ordered CuGa₀.₅Al₀.₅S₂ (I4̄2m, #121), substitutional As impurity at the S site (As_{S}), on 1 of 16 sublattice sites
functional: r²SCAN
calculated widest gap near the Fermi level: 0.951 eV
calculated gap between filled and empty levels: 0.000 eV

CaO₃ (Aea2, #41)
functional: GGA-PBEsol
lowest optical phonon at the zone centre (negative if imaginary): 88.64 cm⁻¹
mean electronic relative permittivity: 3.279
long-wavelength refractive index (mean over directions): 1.811

Ga₈N (I4/mmm, #139)
functional: r²SCAN
remark: doubtful: it includes the strain energy of another functional's geometry
formation energy: 0.25 eV per atom

Sr₃NiAg (P1̄, #2), neutral interstitial B atom (Bᵢ), 30-atom simulation cell
functional: vdW-DF2
density of states within about 0.4 eV of the Fermi level: 0.793 states/eV per atom

La3GeS2 (Immm), (001) surface, 6.3 Å film
functional: r²SCAN+SOC
surface energy: 0.93 J/m²

Mg₃Nb₂O₈ (C2/m, #12), substitutional F impurity at the O site (F_{O}) (next to 1 Nb), on 1 of 16 sublattice sites
functional: HSE
calculated widest gap near the Fermi level: 3.260 eV
calculated gap between filled and empty levels: 2.276 eV
net spin moment of the cell: 1 μB

BaCrS₃ (P6₃/mmc, #194)
functional: HSE
remark: doubtful: it includes the strain energy of another functional's geometry
formation energy: -1.29 eV per atom

InGa₄AlSb₆ (P2, #3), neutral missing Ga atom (V_{Ga}) (site 1 of 2), 24-atom cell, μ_i = μ_i(pure element)
functional: DFT-LDA
remark: doubtful: it includes the strain energy of another functional's geometry
formation energy: 2.12 eV

Mg₂AgInS₄ (Fmm2, #42)
functional: AM05
volume: 23.8 Å³ per atom

Nb₅Co₄Ru₂Pt (Imm2, #44)
functional: r²SCAN
remark: doubtful: a missing or small moment may come from starting with too little spin, or none
formation energy: -0.12 eV per atom

Nb8Co12GaSiGe2 (P3m1)
functional: GGA-PBEsol
volume: 12.7 Å³ per atom

Cs₃TlCd₂Ti₂O₈ (P4̄, #81)
functional: BEEF-vdW
formation energy: -2.02 eV per atom

MgSc₃In (Cmcm, #63)
functional: r²SCAN
lattice constant a: 4.728 Å
lattice constant b: 20.67 Å
lattice constant c: 4.725 Å
density: 3.940 g/cm³
mean distance to the nearest neighbour: 3.094 Å
shortest distance between two atoms: 3.083 Å

MgLa₃In₁₂ (P4/mmm, #123), neutral Mg antisite on the In site (Mg_{In}) (site 2 of 5), 32-atom simulation cell
functional: r²SCAN
mean outward shift of the defect site's first shell of neighbours: -0.030 Å
largest shift of a host atom: 0.115 Å

VNbCSn (P6̄m2, #187)
functional: r²SCAN
density of states within about 0.2 eV of the Fermi level: 0.556 states/eV per atom

Cs₂Tl₃Cl₅ (C2/m, #12), (100) facet, 13.3-Å-thick slab
functional: HISS
electron affinity: 1.82 eV

Tl₂ZrF₆ (P3̄m1, #164), (101̄0) facet, 5.3-Å-thick slab
functional: vdW-DF3-opt2
ionization potential: 7.64 eV

InAl2P3 (R3), neutral P vacancy (site 4 of 4), 48-atom cell, from the pure elements
functional: GGA-PBEsol
formation energy: 3.73 eV

KLuO₂ (P6₃/mmc, #194)
functional: SCAN+rVV10
calculated widest gap near the Fermi level: 4.251 eV
calculated gap between filled and empty levels: 4.251 eV

Ti₄GeC₂Bi (P6̄m2, #187)
functional: HSE
remark: doubtful: it includes the strain energy of another functional's geometry
formation energy: -0.75 eV per atom

CoPt₂Ni (R3̄m, #166), (101̄0) facet, 7.7-Å-thick slab
functional: GGA-PBEsol
work function: 5.23 eV

Mo₂VSe₅Te (Cm, #8), nanosheet, thickness 1 layer
functional: rVV10
remark: doubtful
ionization potential: 5.50 eV

Al₆PAs₅ (Cm, #8), (010) facet, 6.0-Å-thick slab
functional: GGA-PBEsol
mean distance to the nearest neighbour: 2.418 Å
distance between the film's outermost nuclei: 4.450 Å
shortest distance between two atoms: 2.387 Å

thiospinel Sc₂MnS₄
functional: GGA-PBEsol
remark: not the ground state
largest spin moment on one atom: 4.098 μB
experiment: ordered moment = 5.27 μB (cubic spinel, single crystal, for Mn, 1.38 K, single-crystal neutron diffraction refinement)

Mg₃Zn₃S₅Se (P1, #1)
functional: MACE-MPA-0 (machine-learned potential)
formation energy: -1.09 eV per atom

Bi₃SbGa₂Te₉ (Cm, #8)
functional: HSE03
calculated smallest direct gap: 0.715 eV
hole mass (harmonic mean over directions): 0.372 m_e

LiPdH (P4/mmm, #123), (110) facet, 21.4-Å-thick slab
functional: GGA-PBEsol
surface energy: 1.12 J/m²

Cs3PtO4 (I4/mmm), (100) surface, 6.7 Å film
functional: MACE-MPA-0 (machine-learned potential)
surface energy: 0.33 J/m²

ScAgSn (P63mc), Sb substituting for Sn, 1 in 12
functional: PET-OMAD-S (machine-learned potential)
substitution energy: -0.04 eV

Sr₄As₃PF₄ (Cm, #8)
functional: PET-MAD-S 1.6 (machine-learned potential)
bulk modulus: 56 GPa

Ru₂InPb₃ (Fmmm, #69)
functional: r²SCAN
remark: doubtful: the cell and its end members may not have kept one structure
energy of mixing from RuIn2 and RuPb2 in the P4/mmm structure: 16.21 meV/atom

Na₉Li₆Mg (R3m, #160), pair in the middle configuration
functional: r²SCAN
density of states within about 0.4 eV of the Fermi level: 0.477 states/eV per atom